Compound & Space group & System & Method & Result & expt. \\
\hline
ordered GeS0.5Se1.25Te0.25 & P3m1 & - & rVV10 & density of states within about 0.4 eV of the Fermi level 0.406 states/eV per atom & - \\
Sr2CAs2ClBr & Cm & -0.5% uniaxial strain along [010] & hybrid DFT (HSE06) & longest distance from C to its first shell of neighbours 1.749 Å; mean transverse strain 0.155 % & - \\
D022 TaAl3 & I4/mmm & -1.5% biaxial strain in the (100) plane & DFT (r2SCAN) & volume 15.3 Å³/atom & unstrained TaAl3 (I4/mmm): volume 15.75 Å³/atom (293 K, diffraction) \\
ordered Ga0.5Al0.5P0.75Sb0.25 & C2 & external pressure of 1.5 GPa & GFN1-xTB (tight binding) & lowest optical phonon at the zone centre (negative if imaginary) 67.87 cm⁻¹ & - \\
Cu2Ga2Se3S & C2 & - & PET-OMat-S (machine-learned potential) & bulk modulus 63 GPa & - \\
Al1 As4 Ga3 In2 P2 & P1 & - & DFT (LDA) & formation energy -0.32 eV/atom & - \\
TaIr3 & P63/mmc & - & hybrid DFT (HSE06) & formation energy -0.85 eV/atom & - \\
ZnSc2In & Pmmm & - & DFT (r2SCAN) & density 5.514 g/cm³; mean distance to the nearest neighbour 2.937 Å; lattice constant a 3.402 Å; lattice constant b 3.420 Å; lattice constant c 6.990 Å; mean distance from the Zn site to its 12 nearest neighbours 3.065 Å & - \\
TiTa2Si2 & P4/mbm & - & DFT-PBEsol & resistivity at 300 K 25.6 μΩ cm & - \\
In4NAs2Bi & I-4 & - & DFT (LDA) & volume 25.7 Å³/atom & - \\
MgPbSnS3 & P3m1 & - & EV93 & electron effective mass 0.35 m_e & - \\
Mo3 Nb2 & R-3m & - & hybrid DFT (HSE06) & density of states within about 0.2 eV of the Fermi level 0.421 states/eV per atom; shear modulus (Hill average) 95.05 GPa; Young's modulus (Hill average) 252.2 GPa; elastic constant C11 378.9 GPa; elastic constant C12 165.5 GPa; elastic constant C13 202.1 GPa & - \\